First-principles data

WMoS2Se2 in P-6m2, #187 | optB88-vdW | VRH shear modulus G 34.31 GPa | VRH Young's modulus 84.42 GPa | elastic stiffness c11 197.3 GPa | elastic stiffness c12 47.45 GPa | elastic stiffness c13 11.36 GPa
hexagonal close-packed molybdenum | DFT (LDA) | density ρ 10.37 g/cc | mean nearest-neighbor separation 2.722 angstrom | lattice parameter a 2.722 angstrom | c-axis lattice parameter 4.791 angstrom | shortest interatomic distance involving Mo 2.722 angstrom [experiment: Mo (Im-3m): density 10.22 g/cm³ (at STP)]
Cd4Te3Se in P-43m, #215, -1% equibiaxial strain in (111) | bond-order (force field) | average volume per atom 31.9 A^3/atom
Rb2TlCr3F12 (rubidium thallium chromium fluoride) in R-3m, #166 | DFT-r2SCAN | maximum spin magnetic moment on a single atom 2.860 μB
BePr3PSe4 in P-43m, #215 | DFT-PBEsol | average volume per atom 26.4 A^3/atom
intermetallic MnZn3 in R-3m, #166 | DFT-PBE (remark: not the ground state) | average volume per atom 14.2 A^3/atom [experiment: MnZn3 (Pm-3m): volume 14.38 Å³/atom (diffraction)]
SnSi3 in P-4m2 | revPBE | wavenumber of the lowest-lying optical phonon at the Brillouin zone centre (negative if imaginary) 101.2 cm-1
KLaCr2O6 in P4/mmm | DFT-r2SCAN (remark: doubtful) | electron spin polarization in an energy window around E_F 100 %
Ni2Ge in P63/mmc, at 6 GPa | LAK | density of electronic states g(E) within roughly 0.2 eV on either side of the Fermi level 0.545 states/eV per atom
Si3Ge5 in Pm, #6 | DFT-PBEsol | theoretical VBM–CBM gap 0.19 eV
HfCrSb2 (hafnium chromium antimonide) in P-3m1, #164 | AM05 (remark: not the ground state) | magnetic moment per atom 0.69 μB/atom
intermetallic Mo4Ag in I4/mmm, #139 | SevenNet-l3i5 (machine-learned potential) (remark: without LO-TO splitting) | ω_max(Γ) 207 cm-1
GeBi2Sb2Te7 in P-3m1, #164 | GLLB-SC | theoretical minimum direct band gap 0.565 eV
Au2WS4 (gold tungsten sulfide) in P-42m, #111, uniaxial strain ∥ [110]: -3% | PBE+D3(BJ) | lattice parameter a 5.683 angstrom | c-axis lattice parameter 5.167 angstrom | density ρ 7.033 g/cc | mean nearest-neighbor separation 2.326 angstrom | minimum first-shell distance around W 2.271 angstrom | largest W–ligand distance in the first coordination shell 2.271 angstrom
ZrTiSi2 (zirconium titanium silicide) in Pmn21, #31, +1% equibiaxial strain in (010) | DFT-PBE | lattice parameter a 3.767 angstrom | lattice parameter b 6.712 angstrom | c-axis lattice parameter 5.236 angstrom | density ρ 4.899 g/cc | mean nearest-neighbor separation 2.561 angstrom | minimum first-shell distance around Zr 2.725 angstrom
CsCl-type RuSi in Pm-3m, +2.4% shear strain between [001] and [110] | DFT-PBE (remark: doubtful) | density of electronic states g(E) within roughly 0.2 eV on either side of the Fermi level 0.135 states/eV per atom